Calculated properties

the RPA on the volume (on r²SCAN's orbitals) predicts that BaC₂O₄·H₂O (C2/m) has a V_0 (RPA) of 11.59 Å^3/atom. As measured, BaC2O4·H2O (C2/m) has a volume of 11.55 Å³/atom (293 K, diffraction).
r²SCAN+U gives Co₂Fe₂VO₆(PO₄) (C2) a calculated E_gap of 2.08 eV.
DFT (r2SCAN) gives Sc₂NiCu (Pm3̄m) a net magnetization of 0.00 μ_B/atom.
HSE06+D3 gives Ti₁₆Os₃Cu₃Te₂ (C2/m) a calculated E_gap of 0.00 eV.
r²SCAN+DMFT at 600 K with no U on the anions and a fixed double counting gives NaCa₆Mn₇Te₁₄ (P3̄) (double counting: fixed, bands: r2scan, kelvin: 600) a smaller of the magnetic-ion shares of the valence and conduction band edge states in DMFT, taken as 0 when no gap exists or a wide band sets it of 0.00 %.
DFT (r2SCAN) gives CrCoRuSi (F4̄3m) an incompressibility of 250 GPa.
DFT (r2SCAN) predicts that CuMn₂AlTe₄ (I4̄2m) has an elastic shear modulus of 18 GPa and a Young's modulus of elasticity of 48 GPa.
DFT (r2SCAN) gives Ca2ZrO3 (P21/m) a theoretical density of 4.68 g/cm3, a formation energy ΔE_cp relative to the most competing phases of 148 meV atom⁻¹ and a cohesive energy E_c of 6.04 eV per atom.
DFT (r2SCAN) predicts that FeNi₂Pt₂ (P4/m) has a theoretical density of 14.43 g/cm3, a formation energy ΔE_cp relative to the most competing phases of 45 meV atom⁻¹, a cohesive energy E_c of 5.27 eV per atom and an electronic DOS g(E_F) of 0.93 per eV per atom.
r²SCAN+U gives FeRhO₃ (P6₃/mmc) a stabilisation energy of spiral magnetic order with respect to the lowest-energy collinear order of 17.0 meV per magnetic atom, a spin rotation per unit length along the spiral propagation direction of 744 ° per nm, a modulation period of the spiral spin structure of 5 Å and a spin-spiral turn angle between the closest neighbors that turn, measured from collinear alignment of 60 °.
DFT (r2SCAN) predicts that TiW₃Si₂ (P1) has a formation energy per atom of -0.33 eV per atom.
DFT (r2SCAN) predicts that TiGe₅ (P2₁/m) has a theoretical density of 5.59 g/cm3, a formation energy ΔE_cp relative to the most competing phases of 59 meV atom⁻¹, a cohesive energy E_c of 4.18 eV per atom and an electronic DOS g(E_F) of 0.14 per eV per atom.
r²SCAN+DMFT at 600 K with a fixed double counting, paramagnetic gives Cr4CoAl3 (P4/mmm) (double counting: fixed, bands: r2scan, kelvin: 600) a DMFT-calculated electronic gap of the paramagnet of 0.0 eV, an effective mass enhancement from dynamical mean-field theory of 1.41, a γ per formula unit (DMFT) of 20.7 mJ/(mol K²), a largest long-lived local moment along one axis in paramagnetic DMFT of 0.35 μ_B and a maximum instantaneous local moment along a single axis (DMFT) of 1.98 μ_B.
DFT (r2SCAN) gives K₃Mg₃Mn₂Zn₇P₉ (Cm) a cell volume per atom of 20.7 Å^3/atom.
DFT (r2SCAN) predicts that TaMoFe₄ (F4̄3m) has an elastic shear modulus of 113 GPa and a Young's modulus of elasticity of 286 GPa.
r²SCAN+rVV10 gives Pr₂Cd₃Sb₄ (Pc) a theoretical density of 6.66 g/cm3, a formation energy ΔE_cp relative to the most competing phases of 15 meV atom⁻¹ and an electronic DOS g(E_F) of 0.06 per eV per atom.
a photovoltaic cell's simulation (drift-diffusion, with HSE06's gap and AMSET on r²SCAN's bands) predicts that InGa3N4 (Pmn21) has a monochromatic cell efficiency η at 520 nm of 54.6 %, a FF under 520 nm laser irradiation of 79 %, a short-circuit current per unit incident power under 520 nm laser illumination of 376 mA/W and a V_oc under 520 nm laser irradiation of 1.84 V.
DFT (r2SCAN) predicts that Cr₂ZnGe (P2₁/m) has a largest atomic magnetic moment of 3.27 μ_B, a μ_0M_s of 0.00 T, an absolute spin polarisation at the Fermi level of 0.00 % and a min(E_non-FM) − E_FM of -286 meV per magnetic atom.
DFT (r2SCAN) gives FeAl2Ge (Pna21) a cell volume per atom of 14.5 Å^3/atom.
r²SCAN+rVV10 gives Ni₂ZnAs₂ (P3m1) a formation energy per atom of -0.12 eV per atom.
DFT (r2SCAN) predicts that orthorhombic perovskite ScAlO₃ has an incompressibility of 229 GPa. In experiments on ScAlO3 (Pnma), the bulk modulus is 218 GPa (orthorhombic perovskite, 298 K).
DFT (r2SCAN) predicts that ScNb₃Mn₄Be₄ (Pmm2) has a net magnetization of 0.00 μ_B/atom.
DFT (r2SCAN) gives Cu₂MoO₆ (Fddd) a formation energy per atom of -1.10 eV per atom.
r²SCAN+rVV10 gives Ti₂VMoTe₅ (C2/m) a cell volume per atom of 23.8 Å^3/atom.
DFT (r2SCAN) predicts that LaYO3 (R-3) has a cell volume per atom of 16.1 Å^3/atom.
r²SCAN+rVV10 gives CoInIrS4 (C2/m) a net magnetization of 0.00 μ_B/atom.
r²SCAN+U gives AlCrO3 (P321) a formation energy per atom of -2.84 eV per atom.
DFT (r2SCAN) gives BaV₃NS₄ (Pmmn) a calculated E_g (direct) of 0.39 eV.
DFT (r2SCAN) gives Cu₃SiO₃ (Pmc2₁) a formation energy per atom of -1.43 eV per atom.
DFT (PBEsol) predicts that TiCrPt₄ (Pmmm) has a formation energy per atom of -0.57 eV per atom.
r²SCAN+U gives ZnFeO(PO₄) (C2/c) (remark: not an altermagnet) a spin polarisation of the current along its most favourable direction of 0.00 %, a max. AM spin splitting of 0.00 eV and a mean altermagnetic band splitting of 0.000 eV.
DFT (r2SCAN) predicts that Ni₃Sn₄ (C2/m) has an elastic shear modulus of 55 GPa and a Young's modulus of elasticity of 143 GPa. Experiment gives Ni3Sn4 (C2/m) a shear modulus of 50 GPa (293 K, from Young's modulus and Poisson's ratio measured in compression) and a Young's modulus of 148 GPa (nanoindentation).